[r²SCAN] hexagonal hafnium(IV) carbide [No. 194]: ΔEf = -0.54 eV per atom [experimental value: HfC (Fm-3m): formation enthalpy = -1.13 eV/atom (298 K)]
[r²SCAN with the gap of HSE06, with independent particles] monoclinic AgNa2PS4 [No. 4]: k_film(193 nm) = 1.34, optical constant n of the film at a wavelength of 193 nm = 2.35
[r²SCAN+U] triclinic AlMn2Na5F12 [No. 2]: V/N = 12.2 Å³/atom
[strained cells' stresses (r²SCAN+rVV10)] full-Heusler BiAuSr2, temperature: 600, bands: hse06, carriers: electrons, doping: 19: longitudinal elastic constant supplied to AMSET = 71 GPa
[r²SCAN] monoclinic BiPbBa2O6 [No. 12]: ρ = 8.07 g/cc, energy above the lowest-energy combination of other phases = 1 meV/atom, cohesive energy Ec = 4.58 eV per atom, D(EF) = 0.09 per eV per atom
[phonons at Γ and the response to a field (r²SCAN+rVV10)] orthorhombic YGeTe3 [No. 36], temperature: 900, bands: hse06, carriers: holes, doping: 19: DC dielectric constant specified in the AMSET settings = 11.9, polar phonon effective energy ħω_eff = 22 meV
[r²SCAN with the coupling to phonons] tetragonal Be3AgCu5Co [No. 99], spin-orbit: if heavy: γ (r2SCAN, with SOC correction if any) = 7.62 mJ/(mol K²)
[vdW-DF3-opt2] 1T-NbTe2 [P-3m1]: ΔEf = -0.42 eV per atom
[r²SCAN] hexagonal Be2Au [No. 194], (0001) facet: E_surf = 1.46 J/m2
[Boltzmann equation in the hybrid HSE06] tetragonal beryllium selenate [No. 82], temperature: 300: orientationally averaged κph at T = 300 K from the BTE with HSE06 force constants = 14.56 W/mK, min. principal κL (300 K, BTE, HSE06) = 11.18 W/mK, lattice thermal conductivity anisotropy ratio κ_max/κ_min at 300 K (BTE, HSE06) = 1.45, mean frequency-normalised phonon linewidth at 300 K from HSE06 Boltzmann transport = 1.33 %, off-diagonal share of the lattice thermal conductivity at 300 K in an HSE06 BTE calculation = 0.97 %
[r²SCAN] Co7ZnB4 [Amm2], (001) surface: E_surf = 2.47 J/m2
[HSE] rhombohedral Li3GeSb3Te7 [No. 160]: computed bandgap = 1.08 eV
[r²SCAN+rVV10] marcasite-type osmium ditelluride: V/N = 23.0 Å³/atom [experimental value: OsTe2 (Pa-3): volume = 21.81 Å³/atom (diffraction)]
[r²SCAN] orthorhombic calcium metastannate [No. 63], (130) facet: E_vac − E_VBM = 4.98 eV [experimental value: CaSnO3 (Pnma): ionisation energy = 8.207 eV (film, 17 nm, in situ UPS)]
[r²SCAN+rVV10] Rb2BaSnTe4 [P21/c], temperature: 300: κL,c(300 K) from DFT (r2SCAN) + phonon BTE = 0.26 W/mK
[HSE] rhombohedral ordered Mg0.5Cd0.5O [No. 166]: computed min. direct gap = 3.42 eV